DFT results

[rVV10] strontium lead bromide (SrPbBr4) (C2/m, no. 12): average volume per atom = 35.9 Å³/atom
[PET-MAD-S 1.6 (machine-learned potential)] calcium hafnium phosphide (CaHfP) (P4/nmm, no. 129): average volume per atom = 21.4 Å³/atom
[LAK] intermetallic MoPt3 (Pm-3m, no. 221): average volume per atom = 16.1 Å³/atom
[r2SCAN+SOC] barium platinum hydride (Ba2PtH4) (I4/mmm, no. 139): average volume per atom = 17.4 Å³/atom
[OFR2] ordered Si1.5Ge0.5C3 (Cm, no. 8), +1.5% biaxial strain in the (100) plane: average volume per atom = 10.5 Å³/atom
[r2SCAN] LaCuBN (P4/nmm, no. 129): average volume per atom = 13.6 Å³/atom
[vdW-DF3-opt2] stannous telluride (P63mc, no. 186): average volume per atom = 34.1 Å³/atom [observed: SnTe (Fm-3m): volume 31.45 Å³/atom (diffraction)]
[PBEsol] Ga2AlNAs2 (Cm, no. 8): average volume per atom = 18.1 Å³/atom
[r2SCAN] BeCdSn2P4 (I-4): average volume per atom = 22.5 Å³/atom
[PET-OMAD-S+D3(BJ) (machine-learned potential)] Mg2H2O3 (P-3m1, no. 164): average volume per atom = 8.2 Å³/atom
[r2SCANh] KAgGeCl6 (F-43m, no. 216): average volume per atom = 24.0 Å³/atom
[r2SCAN] NbCuNi6 (Cmmm), -1% biaxial strain in the (001) plane: average volume per atom = 11.3 Å³/atom